First-principles data

compound  symmetry  system  method  remark  result  experiment
α-Ti  -  -  GFN1-xTB (tight binding)  -  elastic constant C<sub>44</sub> 46.86 GPa; Poisson's ratio (Hill) 0.337; longitudinal acoustic velocity (polycrystalline average) 7.231 km s⁻¹; polycrystalline transverse sound velocity 3.587 km s⁻¹; θ<sub>D</sub> from the mean sound velocity 454.9 K  C44 = 46.7 GPa (hexagonal, single crystal, 293 K), Poisson's ratio = 0.31 (polycrystal, 298 K), longitudinal speed of sound = 6070 m/s (298 K), transverse speed of sound = 3000 m/s (mean value), Debye temperature = 420 K (hcp, determined near 4 K)
K<sub>2</sub>CdZnAs<sub>2</sub>  P-6m2  -  PET-OMat-S (machine-learned potential)  -  elastic constant C<sub>44</sub> 11.39 GPa  -
dhcp Al  -  -  EAM (force field)  -  elastic constant C<sub>44</sub> 16.72 GPa; Poisson's ratio (Hill) 0.361; longitudinal acoustic velocity (polycrystalline average) 6.280 km s⁻¹; polycrystalline transverse sound velocity 2.931 km s⁻¹; θ<sub>D</sub> from the mean sound velocity 383.2 K  Al (Fm-3m): Poisson's ratio = 0.345 (isotropic), longitudinal speed of sound = 6374 m/s (isotropic, derived from tabulated elastic moduli), transverse speed of sound = 3111 m/s (293 K), Debye temperature = 428 K (referred to 0 K)
WP  P-6m2  -  PET-OMat-S (machine-learned potential)  -  elastic constant C<sub>44</sub> 171.3 GPa; Poisson's ratio (Hill) 0.241; longitudinal acoustic velocity (polycrystalline average) 5.896 km s⁻¹; polycrystalline transverse sound velocity 3.444 km s⁻¹; θ<sub>D</sub> from the mean sound velocity 465.2 K  WP (Pnma): Debye temperature = 472 K (single crystal, calorimetric, low-temperature specific heat)
MnCoPd<sub>3</sub>Ni<sub>3</sub>  P-4m2  -  MACE-MPA-0 (machine-learned potential)  not the ground state  elastic constant C<sub>44</sub> 97.77 GPa  -
WC  P6<sub>3</sub>mc  lattice fixed to that of WN  DFT (PBEsol)  -  elastic constant C<sub>44</sub> -17.22 GPa  -
HfZrTi2Cr8  P3m1  -  PET-OMat-S (machine-learned potential)  -  elastic constant C<sub>44</sub> 43.71 GPa  -
NbWCO  P3m1  -  DFT (PBE)  -  elastic constant C<sub>44</sub> -21.55 GPa  -
Ti<sub>2</sub>AlN  P6<sub>3</sub>/mmc  -  PET-OMat-S (machine-learned potential)  -  elastic constant C<sub>44</sub> 119.7 GPa  -
Ti<sub>3</sub>Ge<sub>2</sub>Si  P6<sub>3</sub>/mmc  -  PET-OMAD-S (machine-learned potential)  -  elastic constant C<sub>44</sub> 99.47 GPa  -
InGa4P2Bi3  R3m  -  PET-MAD-S 1.6 (machine-learned potential)  -  elastic constant C<sub>44</sub> 26.62 GPa  -
HfVN<sub>2</sub>  P4/mmm  -  MACE-MPA-0 (machine-learned potential)  -  elastic constant C<sub>44</sub> 82.78 GPa; Poisson's ratio (Hill) 0.307; longitudinal acoustic velocity (polycrystalline average) 6.107 km s⁻¹; polycrystalline transverse sound velocity 3.224 km s⁻¹; θ<sub>D</sub> from the mean sound velocity 490.3 K  -